Within LDA, a MoGeSi(1 1 0) slab (space group No. 107) (film thickness 4.6 Å) is found to have a work function of 4.5 eV. Within r²SCAN, a (0 1 0) slab of Nb-W-Mo compound NbW2Mo (space group No. 35) (film thickness 9.0 Å) is found to have a work function of 4.7 eV. A 2D sheet of niobium tungsten selenide (NbWSe4) (space group No. 12) (1-layer slab) was studied in rev-vdW-DF2, where its work function equals 5.5 eV. A (0 0 1) slab of Co-Cu compound Co3Cu2 (space group No. 71) (film thickness 6.1 Å) was studied in LDA, where its work function equals 4.6 eV. Within LDA, a NiAs-type nickel monotelluride(11-20) slab (film thickness 7.9 Å) is found to have a work function of 4.7 eV. Within r²SCAN, a MnP-type iridium monosilicide(0 0 1) slab (film thickness 6.3 Å) is found to have a work function of 5.0 eV. In experiments on IrSi (Pnma), the work function is 5.08 eV (photoemission in UHV). Within GGA-PBEsol, a sheet of InGa2Sb3Te9 (remark: doubtful) is found to have a work function of 4.7 eV. a rock-salt columbium carbide(0 0 1) slab (space group No. 225) (film thickness 9.0 Å) was studied in GGA-PBE, where its work function equals 3.6 eV. As measured, NbC (Fm-3m) has a work function of 3.8 eV. Within PW91, an ordered Sn0.5Si0.5(1 0 0) slab (space group No. 51) (film thickness: 8.6 Å, termination: H) is found to have a work function of 4.1 eV. The (11-20) surface of PdNiSi (space group P3m1) (5.9 Å film) was studied in GGA-PBEsol, where its work function equals 4.8 eV. The (100) surface of AlB2N2P (space group Imm2) (6.4 Å film) was studied in r²SCAN, where its work function equals 4.2 eV. Within r²SCAN, a (001) film of Ca2CuO3 (about 12 Å thick) is found to have a work function of 2.7 eV. Within GGA-PBE, a (1 0 0) slab of chromium boride (Cr3B4) (space group No. 71) (film thickness 7.3 Å) (remark: doubtful) is found to have a work function of 4.7 eV. Experiment gives Cr3B4 (Immm) a work function of 3.1 eV (thermionic emission). Within LDA, a pyrite palladium diselenide(0 1 0) slab (film thickness 9.4 Å) is found to have a work function of 5.0 eV. As measured, PdSe2 (puckered pentagonal layered, Pbca) has a work function of 4.88 eV (film, 20 layers, Kelvin probe force microscopy). a NbBSi2(11-20) slab (space group No. 160) (film thickness 4.7 Å) was studied in GGA-PBE, where its work function equals 4.4 eV. A sheet of Ir3RhAs4I4 was studied in GGA-PBE (remark: doubtful), where its work function equals 4.6 eV. Within LDA, a 2D sheet of GeBi2Te4 (space group No. 160) (2 layers thick) (remark: doubtful) is found to have a work function of 5.5 eV. a ZrCuSiAs(1 0 0) slab (space group No. 129) (film thickness 3.6 Å) was studied in RPBE, where its work function equals 4.5 eV. A (0 0 1) slab of tantalum niobium germanide (Ta2NbGe6) (space group No. 21) (film thickness 13.5 Å) was studied in vdW-DF-cx, where its work function equals 4.3 eV. Within WC, a CuSeS(1 0 0) slab (space group No. 29) (film thickness 6.0 Å) is found to have a work function of 5.4 eV. an ordered Ta0.5Nb0.5C(11-20) slab (space group No. 187) (film thickness 7.5 Å) was studied in r²SCAN, where its work function equals 3.8 eV. Within GGA-PBEsol, a CdI2-type palladium ditelluride(10-10) slab (film thickness 14.0 Å) is found to have a work function of 4.8 eV. a NaCl-type cadmium(II) selenide(1 1 0) slab (film thickness 9.9 Å) was studied in GGA-PBE, where its work function equals 4.8 eV. a Ga2AlNAs2(1 0 0) slab (space group No. 119) (film thickness 5.6 Å) was studied in MS2, where its work function equals 4.7 eV. A (1 0 0) slab of scandium tantalum boride (ScTaB2) (space group No. 31) (film thickness 6.3 Å) was studied in GGA-PBEsol, where its work function equals 3.7 eV. Ta_Mo in a sheet of ordered W0.5Mo0.5Te2 (dopant: Ta, 25%) was studied in GGA-PBEsol, where its work function equals 4.7 eV. an ordered LaNiGa1.5Al0.5(1 0 0) slab (space group No. 65) (film thickness 10.6 Å) was studied in GGA-PBE, where its work function equals 3.8 eV. an orthorhombic palladium monogermanide(0 1 0) slab (film thickness 3.6 Å) was studied in GGA-PBEsol, where its work function equals 4.8 eV. Within GGA-PBEsol, a platinum digermanide(0 1 0) slab (space group No. 58) (film thickness 12.4 Å) is found to have a work function of 4.6 eV. Within LDA, an ordered Hf0.5Ti0.5Si2(0 1 0) slab (space group No. 38) (film thickness 5.4 Å) is found to have a work function of 4.5 eV. A (0001)-cut slab of Re-Fe compound ReFe3 (film thickness ca. 10 Å, {0001} surface in the underlying hexagonal setting) was studied in GGA-PBEsol (remark: doubtful), where its work function equals 5.3 eV. A (1 0 0) slab of nickel aluminum arsenide (Ni2AlAs) (space group No. 31) (film thickness 3.5 Å) was studied in GGA-PBE (remark: doubtful), where its work function equals 4.5 eV.